{"compound": "Sr₂NiTeO₆", "space_group": "I4/m", "system": "-1% [001] uniaxial strain", "expt.": "unstrained Sr2NiTeO6 (C2/m): volume 12.33 Å³/atom (diffraction)", "method": "MACE-MPA-0 (machine-learned potential)", "remark": "not the ground state", "volume [Å³/atom]": 13.0}
{"compound": "SiO₂", "space_group": "P3₁21", "system": "external pressure of 9 GPa", "expt.": "SiO2 (P3221) at ambient pressure: volume 12.58 Å³/atom (298 K, diffraction)", "method": "non-SCC DFTB (tight binding)", "volume [Å³/atom]": 10.3}
{"compound": "Mg₆O₅S", "space_group": "P2/m", "system": "-1.5% [010] uniaxial strain", "method": "MACE-MPA-0 (machine-learned potential)", "volume [Å³/atom]": 10.8}
{"compound": "VSnS₄", "space_group": "P3m1", "system": "+1% isotropic strain within the (0001) plane", "method": "PET-OMat-S+D3(BJ) (machine-learned potential)", "volume [Å³/atom]": 20.2}